* GdPd<sub>6</sub>Bi (space group P4/mmm, no. 123): DFT-r2SCAN formation energy -0.54 eV/atom
* Ba<sub>2</sub>ReMnH<sub>6</sub> (space group Fm-3m, no. 225): DFT-r2SCAN calculated least direct gap 0.36 eV
* Co<sub>3</sub>TiO<sub>5</sub> (space group C2, no. 5): r2SCAN+U volume 10.3 Å³/atom
* CsVO2 (space group I-42d): r2SCAN+U+rVV10 magnetic moment 0.50 μB/atom
* sulvanite-type copper tantalum telluride: DFT-r2SCAN formation energy -0.33 eV/atom
* Ba2InHO3 (space group Immm): DFT-r2SCAN density 6.33 g/cm³, energy above competing phases 26 meV/atom
* CoPdZn<sub>2</sub> (space group Fm-3m, no. 225): DFT-PBEsol (remark: the magnetic order is undecided) largest atomic moment 0.13 μB, magnetisation 0.02 T, size of the spin polarisation at Fermi level 27 %, lead of parallel spins over the best other order 0.0 meV per magnetic atom
* LuB<sub>2</sub>C<sub>2</sub> (space group Pbam, no. 55): DFT-PBEsol volume 9.7 Å³/atom [observed: LuB2C2 (P4/mbm): volume 9.76 Å³/atom (diffraction)]